{"compound": "PbCa3O4", "space_group": "No. 221", "method": "DFT-HSE06", "density [g/cm³]": 5.407, "mean distance to the nearest neighbour [Å]": 2.468, "lattice constant a [Å]": 4.935, "mean distance from the Pb site to its 6 nearest neighbours [Å]": 2.468}
{"compound": "Hf2ZrS4Se2", "space_group": "No. 164", "method": "SevenNet-0+D3(BJ) (machine-learned potential)", "volume [Å³/atom]": 22.3}
{"compound": "TiRuAl2", "space_group": "F-43m", "system": "+0.75% biaxial strain in the (111) plane", "method": "DFT-PBEsol", "electron effective mass [m_e]": 0.40}
{"compound": "Sc2Se2Te", "space_group": "No. 71", "method": "DFT-r2SCAN", "volume [Å³/atom]": 27.0}
{"compound": "CoFe", "space_group": "P-3m1", "method": "DFT-PBEsol", "remark": "not the ground state", "volume [Å³/atom]": 10.0, "expt.": "CoFe (Pm-3m): volume = 11.66 Å³/atom (diffraction)"}
{"compound": "Ir7GeSi6", "space_group": "No. 123", "method": "SevenNet-0 (machine-learned potential)", "volume [Å³/atom]": 14.4}
{"compound": "C4H8N10O8", "space_group": "P-1", "system": "at 3 GPa", "method": "rVV10", "calculated band gap [eV]": 2.38}
{"compound": "NbRu5CoAl5", "space_group": "I-4m2", "system": "at 12 GPa", "method": "DFT-PBEsol", "volume [Å³/atom]": 12.7}
{"compound": "Ga2AlP3", "space_group": "No. 8", "system": "+1% (010) biaxial strain", "method": "WC", "hole mass (harmonic mean over directions) [m_e]": 0.303}
{"compound": "cubic caesium silver indium chloride", "method": "vdW-DF-cx", "volume [Å³/atom]": 28.8, "expt.": "volume = 28.68 Å³/atom (213 K, diffraction)"}
{"compound": "MgNbOsAl", "space_group": "No. 216", "method": "DFT-PBEsol", "bulk modulus [GPa]": 183}
{"compound": "MgCdTeSe", "space_group": "No. 123", "method": "DFT-r2SCAN", "volume [Å³/atom]": 24.7}
{"compound": "BeLi2F4", "space_group": "I-42m", "method": "r²SCAN+D3(BJ)", "electron effective mass [m_e]": 0.73}
{"compound": "ordered Ta0.5Nb0.5N", "space_group": "No. 164", "system": "lattice fixed to that of TaMoN2", "method": "AM05", "density of states within about 0.4 eV of the Fermi level [states/eV per atom]": 0.269}
{"compound": "Ag2Se3", "space_group": "No. 71", "method": "DFT-HSE06", "density of states within about 0.2 eV of the Fermi level [states/eV per atom]": 0.205}
{"compound": "GaHfZr2N4", "space_group": "P2/m", "method": "DFT-PBEsol", "remark": "without LO-TO splitting", "highest zone-center phonon [cm-1]": 583}
{"compound": "SrAuTeF", "space_group": "No. 129", "method": "DFT (LDA)", "hole mass (harmonic mean over directions) [m_e]": 0.296}
{"compound": "BaBiSbO6", "space_group": "No. 149", "system": "lattice fixed to that of BaBiAsO6", "method": "DFT-PBEsol", "elastic Debye temperature [K]": 309.4}
{"compound": "HfCoSi", "space_group": "No. 62", "system": "+1% (010) biaxial strain", "method": "DFT-r2SCAN", "lattice constant a [Å]": 6.424, "lattice constant b [Å]": 3.778, "lattice constant c [Å]": 7.086, "density [g/cm³]": 10.25, "mean distance to the nearest neighbour [Å]": 2.441, "shortest distance from Co to its first shell of neighbours [Å]": 2.310}
{"compound": "BaCr2O4", "space_group": "No. 74", "method": "DFT-PBEsol", "remark": "not the ground state", "formation energy [eV/atom]": -2.05}
{"compound": "Sc2ZrPd", "space_group": "No. 123", "system": "+0.5% (001) biaxial strain", "method": "TASK", "remark": "doubtful: the average over energy may be far from the value at the Fermi level itself, and can even change the other way", "density of states within about 0.2 eV of the Fermi level [states/eV per atom]": 0.994}
{"compound": "CaBF5", "space_group": "Pmn21", "method": "HSE12", "calculated smallest direct gap [eV]": 10.76, "median energy of the optical transitions [eV]": 20.36}
{"compound": "MoCu5", "space_group": "No. 189", "method": "SevenNet-l3i5 (machine-learned potential)", "formation energy [eV/atom]": 0.23}
{"compound": "FeCo3Si2", "space_group": "No. 8", "system": "ordered, space group Cm, 53% unlike pairs", "method": "DFT-r2SCAN", "remark": "doubtful", "volume [Å³/atom]": 10.7}
{"compound": "InMn2Rh3", "space_group": "No. 123", "system": "+0.8% uniaxial strain parallel to [001]", "method": "LDA (VWN)", "density of states within about 0.2 eV of the Fermi level [states/eV per atom]": 0.632, "spin polarisation near the Fermi level [%]": 75.47, "largest spin moment on one atom [μB]": 3.356}
{"compound": "Sr3C", "space_group": "No. 67", "method": "rev-vdW-DF2", "calculated band gap [eV]": 0.00}
{"compound": "Tb2O3", "space_group": "P-3m1", "system": "+1% biaxial strain in the (0001) plane", "method": "DFT-PBEsol", "magnetic moment [μB/atom]": 2.40}
{"compound": "silver aluminum diselenide", "space_group": "No. 115", "system": "-3% (001) biaxial strain", "method": "r²SCAN+D3(BJ)", "energy relative to the unstrained cell [meV/atom]": 9.812, "mean in-plane stress, positive in tension [GPa]": -2.199}
{"compound": "Mn2Ir4GaAl", "space_group": "No. 123", "method": "DFT-r2SCAN", "magnetic moment [μB/atom]": 1.02}
{"compound": "TiMnIr6", "space_group": "No. 187", "method": "TPSS", "magnetic moment [μB/atom]": 0.19}
{"compound": "C14H14Br2N2OZn", "space_group": "No. 2", "method": "r²SCAN+D3(BJ)", "remark": "doubtful: the cell isn't fully relaxed", "electron effective mass [m_e]": 6.21}
{"compound": "Ti6Y2N", "space_group": "No. 164", "method": "PET-OMAD-S (machine-learned potential)", "remark": "without LO-TO splitting", "highest zone-center phonon [cm-1]": 573}